Simulation summary

Crystal & Space group & System & expt. & Functional & Remark & Result \\
\hline
ordered Hf$_{0.5}$Ti$_{0.5}$O$_{2}$ & P2$_{1}$/c, No. 14 & +4.5% [001]/[010] shear strain & - & GLLB-SC & - & calculated smallest valence-to-conduction band gap at the same k-point 4.182 eV \\
CdO$_{3}$Zn$_{2}$ & Cm, No. 8 & +1.5% strain applied along the [100] axis & - & HSE06@PBE & - & calculated smallest valence-to-conduction band gap at the same k-point 1.755 eV \\
NbReS$_{2}$Se$_{2}$ & R3m, No. 160 & (0001) plane strained biaxially by +3%, remaining dimensions unchanged & - & PBE+D3(BJ) & - & energy relative to the unstrained structure 20.48 meV atom⁻¹; average in-plane stress (tensile positive) 5.787 GPa \\
C15 Fe$_{2}$Sc & - & - & - & SevenNet-0 (machine-learned potential) & - & formation energy from the elements -0.4 eV per atom \\
NbZn3 & Pm-3m & on the lattice of VZn3 & - & DFT-LDA & - & electronic DOS in a window of about ±0.2 eV centered on the Fermi energy 0.306 states/eV per atom; avg. Fermi velocity v$_{F}$ 5.985 10⁵ m/s \\
AgNb$_{3}$PtW$_{3}$ & Pmmm, No. 47 & - & - & r²SCAN & - & bulk modulus K 235 GPa \\
ordered Sn$_{0.25}$Si$_{0.75}$ & Cmcm, No. 63 & - & - & DFT-LDA & - & S-wave velocity of the polycrystalline material 3.741 km/s; elastic Debye temperature θ$_{D}$ 436.8 K \\
Y2AlN3 & P-3m1 & at 10 GPa & - & PET-OMat-S (machine-learned potential) & - & Hill-averaged shear modulus G$_{H}$ 104.4 GPa; Young's modulus E in the Hill approximation 268.1 GPa; elastic modulus C$_{11}$ 340.2 GPa; elastic modulus C$_{12}$ 153.2 GPa; elastic modulus C$_{13}$ 122.4 GPa; elastic modulus C$_{33}$ 386.9 GPa \\
MgSrTe$_{4}$ & P2$_{1}$/c, No. 14 & - & - & GGA-PBE & doubtful & m$_{h}$* (harmonic average over directions) 0.764 m0 \\
paraelectric LiO$_{3}$Ta & - & under an applied pressure of 12 GPa & - & GGA-PBE & - & m$_{h}$* (harmonic average over directions) 0.711 m0 \\
columbite-type O$_{2}$Sn & - & - & O2Sn (P42/mnm): volume 11.92 Å³/atom (diffraction) & PET-OMat-S+D3(BJ) (machine-learned potential) & - & V/N 12 Å³ per atom \\
AsO$_{6}$Pb$_{2}$Ta & Fm$\bar{3}$m, No. 225 & - & - & SevenNet-l3i5 (machine-learned potential) & - & formation energy from the elements -1.6 eV per atom \\
T′-La$_{2}$O$_{4}$Pd & I4/mmm, No. 139 & under an applied pressure of 2 GPa & La2O4Pd (I4/mmm) at ambient pressure: volume 14.82 Å³/atom (diffraction) & revPBE & - & V/N 15 Å³ per atom \\
Al$_{5}$Sn$_{2}$ & I4/mmm, No. 139 & - & - & r2SCAN+rVV10 & - & electronic DOS in a window of about ±0.2 eV centered on the Fermi energy 0.411 states/eV per atom \\
BrPSc$_{2}$ & P4/mmm, No. 123 & - & - & GGA-PBE & without LO-TO splitting & maximum zone-center phonon frequency (no LO-TO splitting) 195 cm^-1 \\
Ti3S2Se4 & - & sheet & - & DFT-LDA & - & electronic DOS in a window of about ±0.2 eV centered on the Fermi energy 0.283 states/eV per atom \\